Al8AsP3Sb4 in C2 by PBE0-1/3 => calculated minimum direct energy gap 2.902 eV
Cs2GaH4F in No. 123 by HSE06 hybrid DFT => calculated minimum direct energy gap 2.458 eV, median optical transition energy 9.605 eV
Ag2GeSTe2 in No. 36, +1.6% uniaxial strain along [100] by B1WC => calculated minimum direct energy gap 0.866 eV, median optical transition energy 3.714 eV
scheelite-type potassium tetraoxotechnetate(VII), +0.8% biaxial strain in the (001) plane by rSCAN => calculated minimum direct energy gap 3.720 eV
cubic double perovskite strontium aluminum tantalate, -2% uniaxial strain along [110] by DFT-LDA => calculated minimum direct energy gap 3.352 eV
CaUO4 (calcium monouranate) in No. 166 by HSE06 hybrid DFT => calculated minimum direct energy gap 4.190 eV
C16H4Cl4N4 in No. 2, at 6 GPa by HSE06+D3 => calculated minimum direct energy gap 2.225 eV
HgGa4As4S in No. 160 by HSE06 hybrid DFT => calculated minimum direct energy gap 1.149 eV
Rb3CoH6 in No. 225, +1.2% biaxial strain in the (111) plane by HSE06 hybrid DFT => calculated minimum direct energy gap 4.430 eV, median optical transition energy 8.230 eV, E_strain 0.559 meV/atom, mean in-plane stress (negative in compression) 0.537 GPa
BeZnTe2 in Pm by GLLB-SC => calculated minimum direct energy gap 2.892 eV
double perovskite barium yttrium niobate, +1% uniaxial strain along [111] by GW (G0W0 from PBE) => calculated minimum direct energy gap 4.441 eV [observed: unstrained Ba2YNbO6 (Fm-3m): band gap = 3.8 eV (powder, diffuse reflectance)]
ScInN2 in No. 156, -3.6% uniaxial strain along [0001], other dimensions held by HSE06 hybrid DFT => calculated minimum direct energy gap 1.888 eV
CBrN in No. 129, at 1 GPa by r2SCAN+SOC => calculated minimum direct energy gap 5.709 eV
K3Rb2AuO2Te in No. 115 by HSE06 hybrid DFT => calculated minimum direct energy gap 2.513 eV, hole eff. mass (directional harmonic avg.) 1.896 mₑ
Ag4Cd2Si2SeSTe6 in No. 1 by PBE0 => calculated minimum direct energy gap 1.700 eV
Ca4Sn2S3O5 in No. 6, -0.5% biaxial strain in the (001) plane by HSE06 hybrid DFT => calculated minimum direct energy gap 1.915 eV, E_strain 0.512 meV/atom, mean in-plane stress (negative in compression) -0.794 GPa